DFT results

PBE gives a thin (0001)-oriented layer of TaMo₄ (t_film ≈ 14 Å, surface ∥ parent {111}_cubic, outermost Mo → Nb) a mean density of states in a window of roughly ±0.2 eV centred on EF of 0.628 states/eV per atom.
LDA predicts that Fe2B (space group I4/mcm) has a mean density of states in a window of roughly ±0.2 eV centred on EF of 0.744 states/eV per atom, a spin polarisation near the Fermi level of -19.77 % and a largest single-site spin moment (m_max) of 1.879 μ_B. As measured, it has an ordered moment of 1.9 μB (tetragonal CuAl2-type, for Fe).
PBEsol gives a (111)-oriented surface of awaruite (FeNi₃) (thickness t = 4.0 Å) (remark: doubtful) a mean density of states in a window of roughly ±0.2 eV centred on EF of 1.151 states/eV per atom and a spin polarisation near the Fermi level of -69.49 %.
PBEsol gives the (100) surface of SrPd2As2 (space group I4/mmm) (8.7 Å film) (remark: doubtful) a mean density of states in a window of roughly ±0.2 eV centred on EF of 0.396 states/eV per atom.
r2SCAN predicts that Ta2Nb2CN3 (space group C2/m) has a mean density of states in a window of roughly ±0.2 eV centred on EF of 0.298 states/eV per atom.
PBE predicts that a (100) film of SrSi (about 9 Å thick, with Zr for the outermost Sr) has a mean density of states in a window of roughly ±0.2 eV centred on EF of 1.240 states/eV per atom.
PBEsol predicts that the fcc Al (001) surface (thickness t = 8.0 Å) (remark: doubtful) has a mean density of states in a window of roughly ±0.2 eV centred on EF of 0.474 states/eV per atom.
vdW-DF2 gives the (110) surface of B2 NiMn (space group Pm-3m) (6.1 Å film) a mean density of states in a window of roughly ±0.2 eV centred on EF of 0.703 states/eV per atom, a spin polarisation near the Fermi level of -24.98 % and a largest single-site spin moment (m_max) of 3.838 μ_B.